Computed values

We ran r²SCAN on rhombohedral MgZnHf2O6 (No. 146) (biaxial ε_∥ = -0.8%, (0001) plane) and found that its calculated lowest direct bandgap is 5.324 eV. We ran PBE0 on perovskite-type RbNbO3 (No. 38) ([001] axis strained by +2.4%, remaining dimensions unchanged) and found that its calculated VBM–CBM gap is 4.4 eV. When monoclinic HfZr6CN6 (No. 8) is calculated with PET-MAD-S 1.6 (machine-learned potential), the lowest ω_opt(Γ) (< 0 if imaginary) is 124.7 1/cm. When monoclinic TaNb2C3 (No. 10) (using the TaNb2N3 cell parameters) is calculated with GGA-PBEsol, the density of electronic states g(E) within roughly 0.4 eV on either side of the Fermi level is 0.326 states/eV per atom. We ran PET-OMat-S (machine-learned potential) on monoclinic Ti4NiCu3Al4 (No. 6) (biaxial ε_∥ = -0.75%, (001) plane) and found that its E_strain is 1.305 meV per atom and its average in-plane stress (σ_xx + σ_yy)/2 (tensile > 0) is -1.960 GPa. We ran GGA-PBE on half-Heusler TiPtGe and found that its formation enthalpy is -0.9 eV/atom. We ran GGA-PBE on monoclinic Cs5RbBr6 (No. 10) ([100] axis strained by -2.4%, remaining dimensions unchanged) (remark: doubtful) and found that its m_h* (harmonic average over directions) is 1.347 m0. When trigonal Mg2SiO4 (No. 164) (+1% uniaxial strain parallel to [0001]) is calculated with GGA-PBEsol, the mean atomic volume is 11 Å³/atom. In the lab, unstrained Mg2SiO4 (Pnma) shows a volume of 10.34 Å³/atom (296 K, diffraction). We ran r²SCAN on tetragonal K2HF (No. 123) (biaxial ε_∥ = +3%, (110) plane) and found that its calculated VBM–CBM gap is 4.3 eV. We ran WC on CdZn5O6 (P3m1) (at 12 GPa) and found that its mean atomic volume is 12 Å³/atom. When smithsonite (ZnCO3) is calculated with GGA-PBEsol, the lattice parameter along the a axis is 4.656 Å, the unit-cell edge length c is 14.87 Å, the calculated density is 4.473 g cm⁻³, the mean nearest-neighbour distance is 1.453 Å, the minimum first-shell distance around Zn is 2.102 Å and the maximum first-shell bond length around zinc is 2.102 Å. In experiments on it, a = 4.653 Å (smithsonite) and the density is 4.4343 g/cm³ (smithsonite, X-ray). We ran CHGNet 0.3.0 (machine-learned potential) on orthorhombic Y2TaNbO8 (No. 21) (pressurized to 3 GPa) and found that its mean atomic volume is 15 Å³/atom. When monoclinic AlNbO4 (No. 4) is calculated with SevenNet-0 (machine-learned potential), the B_0 is 86 GPa. We ran SevenNet-0 (machine-learned potential) on HfMo3N4 (P2/m) and found that its modulus of rigidity (Hill average) is 127.1 GPa, its VRH Young's modulus is 337.8 GPa, its VRH Poisson's ratio is 0.329, its polycrystalline P-wave velocity is 6.933 km/s, its transverse sound velocity v_t of the polycrystalline aggregate is 3.499 km/s and its Debye temperature from elastic constants is 534.3 K. When PdTaNbS6 (Cm) (+2.25% uniaxial strain along [010]) is calculated with PBE+D3(BJ), the lattice parameter along the a axis is 11.49 Å, the unit-cell parameter b is 3.313 Å, the unit-cell edge length c is 9.785 Å, the calculated density is 5.621 g cm⁻³, the mean nearest-neighbour distance is 2.402 Å and the minimum first-shell distance around Ta is 2.486 Å. We ran PET-OMAD-S (machine-learned potential) on WMo2Si6 (C222) (remark: without LO-TO splitting) and found that its maximum zone-center phonon frequency (no LO-TO splitting) is 409 1/cm. We ran GGA-PBE on Pb4Ga (I4/mmm) and found that its lowest ω_opt(Γ) (< 0 if imaginary) is -78.38 1/cm. When zinc-blende ZnS is calculated with GW (G0W0 from PBE), the calculated VBM–CBM gap is 3.1 eV. Experiment gives it a band gap of 3.8 eV (zincblende, direct). We ran GGA-PBEsol on cubic Cu3GaN (No. 221) (pressurized to 10 GPa) and found that its density of electronic states g(E) within roughly 0.2 eV on either side of the Fermi level is 0.359 states/eV per atom. We ran MACE-MPA-0 (machine-learned potential) on monoclinic Ba2LaAg5Te6 (No. 12) (remark: without LO-TO splitting) and found that its maximum zone-center phonon frequency (no LO-TO splitting) is 188 1/cm. When monoclinic Zn2CrP2O9 (No. 5) is calculated with PBE+U, the net spin moment is 0.1 μB per atom. When monoclinic Sc5In2N7 (No. 12) (C2/m site ordering, fraction of unlike pairs = 38%) is calculated with GGA-PBE, the lowest ω_opt(Γ) (< 0 if imaginary) is 108.8 1/cm. When tetragonal TlInTe2 (I4/mcm) is calculated with GGA-PBE, the effective mass of electrons is 0.18 m0. When orthorhombic Nb2O5 (No. 25) (biaxial ε_∥ = -1%, (010) plane) is calculated with DFT-LDA, the effective mass of electrons is 0.52 m0. Experiment gives Nb2O5 (α) an electron mass of 4 m_e (oxygen-deficient, n-type, Seebeck effect). We ran PBE+D3(BJ) on trigonal TaWS2Se2 (No. 156) (-1.5% uniaxial strain parallel to [11-20]) and found that its average lateral strain is 0.261 %. We ran r²SCAN on NiSi (Pmmn) (-2.25% uniaxial strain along [100], other dimensions held) and found that its density of electronic states g(E) within roughly 0.2 eV on either side of the Fermi level is 0.245 states/eV per atom, its average Fermi velocity is 6.161 10⁵ m/s, its E_strain is 4.079 meV per atom and its uniaxial stress σ (positive in tension) is -4.850 GPa. When trigonal Pb2SnTi3O9 (No. 164) is calculated with GGA-PBEsol, the Debye temperature from elastic constants is 516.6 K. We ran PBE+U on orthorhombic CrAsO4F (No. 62) and found that its lattice parameter along the a axis is 7.540 Å, its unit-cell parameter b is 6.416 Å and its unit-cell edge length c is 7.704 Å. We ran HSE06@PBE on trigonal Zn4SSe2Te (No. 156) and found that its calculated lowest direct bandgap is 1.216 eV. We ran GGA-PBEsol on trigonal Ba3ZrNb2O9 (No. 164) and found that its density of electronic states g(E) within roughly 0.4 eV on either side of the Fermi level is 0.234 states/eV per atom. When cubic perovskite CsCdF3 (Pm-3m) (+2% uniaxial strain along [110]) is calculated with GGA-PBEsol, the calculated VBM–CBM gap is 3.2 eV. We ran r²SCAN on RbAu5 (P6/mmm) (+3.6% shear strain between [1-100] and [11-20]) and found that its density of electronic states g(E) within roughly 0.2 eV on either side of the Fermi level is 0.206 states/eV per atom, its E_strain is 2.185 meV per atom and its shear stress is 0.879 GPa.